DFT results

formula  symmetry  theory  result  expt.
Ba5Eu8O21Zn4  I4/m  r²SCAN  mean atomic volume 14.8 Å^3/atom  volume 14.84 Å³/atom (diffraction)
La6Se5Zn  C2/m  r²SCAN+rVV10  mean La Bader volume 24.0 Å^3; mean Zn Bader volume 33.9 Å^3; mean Se Bader volume 33.0 Å^3  -
MnRh2Se4  Fd-3m  HSE  theoretical smallest direct band-gap energy E_g,dir 1.53 eV  -
AuGeAs  C2  HSE  theoretical smallest direct band-gap energy E_g,dir 0.77 eV; theoretical energy gap including spin-orbit interaction 0.48 eV; theoretical minimum direct band gap with spin-orbit coupling 0.76 eV  -
CsCmTe2  R-3m  r²SCAN+rVV10  net magnetisation 0.00 μB per formula unit  -
MoNi2Si2  P4/mbm  r²SCAN  mean Mo Bader volume 14.6 Å^3; mean Ni Bader volume 11.2 Å^3; mean Si Bader volume 11.1 Å^3  -
Hf2InNi4Zn  P-3m1  r²SCAN  imaginary dielectric function ε_2 (interband only) at 3 eV 13; imaginary dielectric function ε_2 (interband only) at 5 eV 8.7  -
Y3Se  R-3m  r²SCAN+rVV10  G 33.1 GPa; Young modulus 82.6 GPa; transverse contraction ratio 0.25; crystal density 4.83 g/cm3; bulk modulus 54.0 GPa; Ranganathan–Ostoja-Starzewski anisotropy index 1.3  -